Calculated properties

B₂N₃Sc (space group Cm) by vdW-DF-cx => energy of formation -1.4 eV per atom
GeSe₄Sn, 2D sheet, with the lattice vectors of SnGeS₄ by DFT-PBE => density of states within about 0.2 eV of the Fermi level 0.225 states/eV per atom
inverse perovskite InNTi₃, +2.25% [110] uniaxial strain, lateral dimensions fixed by vdW-DF-cx (remark: without LO-TO splitting) => top optical phonon 576 cm⁻¹
lead hafnium titanium oxide (Pb₂HfTiO₆) (space group I4mm), under biaxial strain of +2% in the (100) plane by DFT-PBE => calculated band gap 2.2 eV
HfAl (space group P4/mmm) by DFT-PBE (remark: doubtful: it includes the strain energy of another functional's geometry) => energy relative to the P-6m2 order -155.1 meV/atom
WTiO4 (space group Cmmm) by DFT (LDA) => density of states within about 0.2 eV of the Fermi level 0.564 states/eV per atom
cubic BaO₃Ti, P = 4 GPa, initial space group I4/mcm by DFT-r2SCAN => shear modulus (Hill average) 126.6 GPa, Young's modulus (Hill average) 313.2 GPa, elastic constant C11 346.8 GPa, elastic constant C12 124.4 GPa, elastic constant C44 138.0 GPa, enthalpy relative to the Pm-3m structure -0.15 meV/atom [expt.: BaO3Ti (cubic, Pm-3m) at ambient pressure: Young's modulus 120 GPa (ceramic, above Tc), C11 214 GPa, C12 140 GPa, C44 119 GPa; BaO3Ti (tetragonal, P4mm) at ambient pressure: shear modulus 67 GPa (293 K, polycrystal average from single-crystal data)]
Li₂AuBi intermetallic (space group F4̄3m) by DFT-PBEsol => volume 19 Å³ per atom [expt.: volume 18.38 Å³/atom (diffraction)]
strontium hafnium zirconium oxide (Sr₂HfZrO₆) (space group P4/mcc), under biaxial strain of +0.75% in the (001) plane by DFT-PBE => energy relative to the unstrained cell 1.263 meV/atom, mean in-plane stress, positive in tension 2.054 GPa
cadmium mercury zinc sulfide (CdHgZnS₃) (space group P3m1), under biaxial strain of +1% in the (0001) plane by PET-MAD-S 1.6 (machine-learned potential) => energy relative to the unstrained cell 1.426 meV/atom, mean in-plane stress, positive in tension 0.961 GPa
ScTaO4 (space group P-4m2) by DFT-PBE => hole mass (harmonic mean over directions) 1.305 m_e
MnFePdNi₅ intermetallic (space group P4/mmm) by MACE-MPA-0 (machine-learned potential) => lowest optical phonon at the zone centre (negative if imaginary) 129.8 cm⁻¹
Au (space group Fm-3m) by DFT-PBE => volume 18 Å³ per atom [expt.: volume 16.88 Å³/atom (293 K, diffraction)]
iridium platinum germanide (IrPtGe₂) (space group Pmn2₁), under biaxial strain of +1.6% in the (001) plane by DFT-r2SCAN => longest distance from Ir to its first shell of neighbours 3.093 Å, strain normal to the (001) plane -1.555 %
zirconium titanium oxide (ZrTiO₄) (space group Pc) by PET-MAD-S 1.6+D3(BJ) (machine-learned potential) => volume 11 Å³ per atom
copper gallium fluoride (CuGaF₄) (space group R3̄m) by SevenNet-l3i5 (machine-learned potential) (remark: without LO-TO splitting) => top optical phonon 436 cm⁻¹